First-principles data

monoclinic KLi₂(OH)₃ (space group P2₁/m, monoclinic) by r2SCAN+rVV10 -> magnetic moment per atom 0.00 μB/atom
tetragonal SrNi₂Ge₂ (space group I4/mmm, tetragonal) by the RPA on formation and cohesion (on r2SCAN's orbitals) -> atomisation energy per atom within the random phase approximation (RPA) 4.04 eV per atom, RPA-calculated E_form -0.48 eV per atom
monoclinic BaV₃O₈ (space group P2₁/m, monoclinic) by HSE06 -> calculated band-gap energy 3.17 eV
orthorhombic lithium magnesium nitride (space group Pnma, orthorhombic) by the RPA on the volume (on r2SCAN's orbitals) -> volume in the random-phase approximation 10.33 A^3/atom
Ba2PBr (space group R-3m) by derived from diffusion Monte Carlo on cohesion (with LDA's fixed nodes) and from the RPA on formation and cohesion (on r2SCAN's orbitals) -> RPA underbinding in the cohesive energy 0.14 eV per atom
triclinic potassium manganese phosphate (space group P1̄, triclinic) by r2SCAN+U -> maximum magnetic moment on an individual atom 4.12 μB, spontaneous magnetization 0.00 T, E(lowest non-FM order) − E(FM) -4 meV per magnetic atom
Ruddlesden-Popper Sr₃Mo₂O₇ (space group I4/mmm, tetragonal) by r2SCAN -> atomic volume 13.6 A^3/atom
monoclinic Hg₂CdS₃ (space group Cc, monoclinic) by AMSET (on r2SCAN's bands) -> electron mobility in the cell 918.3 cm²/(V s), hole mobility in the cell 15.7 cm²/(V s)
cubic CaPb₇ (space group Fm3̄m, cubic) by r2SCAN -> ρ 10.11 g/cc, signed distance to the hull of all other phases (positive above) 19 meV per atom, cohesive energy E_c 2.91 eV per atom, DOS at E_F 0.41 per eV per atom
YCo4B (space group P6/mmm) by r2SCAN -> heat of formation -0.21 eV per atom
hexagonal Co₂VSe₃ (space group P6₃/mmc, hexagonal) by r2SCAN -> atomic volume 17.0 A^3/atom
AuCu3-type YIn3 (space group Pm-3m), no spin by r2SCAN -> atomic volume 24.6 A^3/atom [measured: YIn3 (Pm-3m): volume 24.33 Å³/atom (diffraction)]
tetragonal CoNiSi₄ (space group P4/mmm, tetragonal) by r2SCAN -> atomic volume 12.6 A^3/atom
rhombohedral LiErS₂ (space group R3̄m, rhombohedral) by r2SCAN+rVV10 (remark: 4f moments left out) -> magnetic moment per atom 0.00 μB/atom
cubic Ti₃VC₄ (space group Pm3̄m, cubic) by r2SCAN -> magnetic moment per atom 0.00 μB/atom
orthorhombic Cs₂CuTaSe₄ (space group Fddd, orthorhombic) by r2SCAN+rVV10 -> atomic volume 33.0 A^3/atom
orthorhombic Sc₂TeSe₂ (space group Fddd, orthorhombic) by HSE06 -> calculated band-gap energy 0.83 eV
tetragonal TiMnH₄ (space group P4/mmm, tetragonal) by r2SCAN -> magnetic moment per atom 0.00 μB/atom
β-V₃S by r2SCAN -> atomic volume 12.4 A^3/atom [measured: V3S (I-42m): volume 12.86 Å³/atom (diffraction)]
tetragonal MnNi₃ (space group I4/mmm, tetragonal) by r2SCAN -> bulk modulus B 190 GPa
hexagonal TcRu (space group P6̄m2, hexagonal) by r2SCAN -> bulk modulus B 334 GPa
orthorhombic BaCr₂O₄ (space group Pmmn, orthorhombic) by HSE06 -> HSE06 Young's modulus 140 GPa, shear modulus (HSE06) 53 GPa, B_0 131.3 GPa
monticellite (CaMgSiO4) (space group Pnma) by r2SCAN -> G 59 GPa, Young's modulus 150 GPa [measured: shear modulus 55.2 GPa (monticellite (olivine), single crystal, 298 K, isotropic average)]
trigonal AlGeO₃ (space group P3̄1m, trigonal) by r2SCAN -> heat of formation -2.46 eV per atom
triclinic ordered Sb₂Se₂.₆₂₅S₀.₃₇₅ (space group P1̄, triclinic) by diffusion Monte Carlo on cohesion (with LDA's fixed nodes, against r2SCAN+rVV10) -> DMC correction to the cohesive energy -0.23 eV per atom
Mn5O8 (space group C2/m) by r2SCANh -> heat of formation -2.04 eV per atom
X2-yttrium monosilicate by r2SCAN -> G 63 GPa, Young's modulus 155 GPa [measured: shear modulus 47 GPa (X2, ceramic), Young's modulus 123 GPa (X2, ceramic)]
CaBeO2 (space group P3121) by HSE06 -> calculated band-gap energy 6.88 eV
juangodoyite Na₂Cu(CO₃)₂ (space group P2₁/c, monoclinic) by r2SCAN -> ρ 3.01 g/cc, signed distance to the hull of all other phases (positive above) -33 meV per atom, cohesive energy E_c 5.07 eV per atom [measured: density 2.984 g/cm³ (juangodoyite, powder, calculated from X-ray cell)]
triclinic Ni₃Fe₂(SeO₃)₆·2H₂O (space group P1̄, triclinic) by r2SCAN+U+rVV10 -> G 33 GPa, Young's modulus 81 GPa
rhombohedral Ca₂PH (space group R3̄m, rhombohedral) by r2SCAN -> atomic volume 22.1 A^3/atom
cubic Ag₃MoSe₄ (space group P4̄3m, cubic) by r2SCAN+rVV10 -> maximum magnetic moment on an individual atom 0.80 μB, spontaneous magnetization 0.05 T, magnitude of the spin polarisation of the Fermi-level density of states 100 %, E(lowest non-FM order) − E(FM) 12 meV per magnetic atom